First-principles data

rutile TiO2 in P42/mnm; LDA+U; mean atomic volume: 10.2 Å³/atom [measured: volume 10.39 Å³/atom (300 K, diffraction)]
Hf1 P4 Ta3 in No. 221; PET-OMAD-S (machine-learned potential); mean atomic volume: 16.1 Å³/atom
Pd2 Pt1 V1 in No. 123, -1.6% biaxial strain in the (100) plane; HISS (remark: doubtful: the cells may be in different spin or electronic states, so their differences needn't come from the stated change); mean atomic volume: 14.7 Å³/atom
Mg4SeTe3 in Cmmm; WC; mean atomic volume: 24.9 Å³/atom
As4 Sb2 Y3 Zr3 in No. 2; r2SCAN; mean atomic volume: 23.8 Å³/atom
Cu1 Ga1 Mg2 Se4 in No. 121, +0.8% uniaxial strain along [110]; PBEsol; mean atomic volume: 23.8 Å³/atom
Cu6 S1 Se3 Tl2 in No. 8; HSE06; mean atomic volume: 20.0 Å³/atom
Ga1 Mg1 in No. 65; PBEsol; mean atomic volume: 18.5 Å³/atom [measured: Ga1 Mg1 (I41/a): volume 19.16 Å³/atom (diffraction)]
Heusler NbCo2Al in Fm-3m, +1.6% biaxial strain in the (001) plane; HSE06; mean atomic volume: 13.5 Å³/atom
Y2Ir2Cu in Immm; HSE06; mean atomic volume: 19.5 Å³/atom
ordered Sn₀.₇₅Ge₀.₂₅O₂ in No. 115, -1% biaxial strain in the (110) plane; r2SCAN; mean atomic volume: 12.7 Å³/atom
Hf2 N1 in No. 58; WC; mean atomic volume: 15.1 Å³/atom